Calculated properties

Task: estimate the PBE+D3(BJ) result for gamma-GaSe (space group R3m) (-0.75% biaxial strain in the (0001) plane).
Answer: average volume per atom 24.3 Å³ per atom
As measured, unstrained GaSe (P63/mmc) has a volume of 24.24 Å³/atom (diffraction).

Task: estimate the DFT-r2SCAN result for SiSe₂ (space group I-42d, No. 122) (lattice parameters set to GeSe₂ values) (remark: doubtful).
Answer: me* 0.64 m0

Q: What does DFT-PBE give for GaAlBN₃ (space group P3m1, No. 156) (P = 10 GPa)?
A: The direction-averaged hole mass mh (harmonic mean) is 0.596 m0.

Q: What does DFT-PBE give for Sn2Si3Ge5 (space group R3m) (-0.75% uniaxial strain along [0001])?
A: The a-axis length is 4.142 Å, the c-axis length is 50.38 Å, the density is 4.559 g/cm3, the avg. NN distance rNN is 2.469 Å, the d_min(Sn–first shell) is 2.596 Å and the d_max from Sn to its first coordination shell is 2.667 Å.